Simulation summary

crystal  space group  case  method  remark  result  measured
WNi7  Fm-3m  -  HSE  doubtful  maximum atom-resolved spin moment 1.167 Bohr magnetons  -
Na2OsCl6  R-3  -1.5% biaxial strain in the (0001) plane  PBEsol+SOC  -  maximum atom-resolved spin moment 1.057 Bohr magnetons; magnitude of the largest atomic orbital magnetic moment 0.355 Bohr magnetons  -
VCsAs₂O₇  C2, #5  (010) biaxial strain, ε = +4.5%  CAM-B3LYP  -  maximum atom-resolved spin moment 1.865 Bohr magnetons  -
rutile vanadium(IV) oxide  P4₂/mnm, #136  -  HSE  doubtful: the run may have ended in a false, metastable or unconverged electronic or spin state  maximum atom-resolved spin moment 0.891 Bohr magnetons  -
Ba2MnZnO2SeS  P3m1  -  SOGGA  -  maximum atom-resolved spin moment 4.256 Bohr magnetons  -
VKSe₂O₈  C2/m, #12  -  rMGGAC  -  maximum atom-resolved spin moment 1.852 Bohr magnetons  -
RuLa₂LiO₆  C2/m, #12  (001) biaxial strain, ε = -3.6%  HLE16  -  maximum atom-resolved spin moment 2.028 Bohr magnetons  unstrained RuLa2LiO6 (P21/c): ordered moment 2.2 μB (for Ru, give or take 0.2, by neutron diffraction)
Gd₂CN₂O₂  P3̄m1, #164  (0001) biaxial strain, ε = +1.6%  DSH  -  maximum atom-resolved spin moment 6.927 Bohr magnetons  -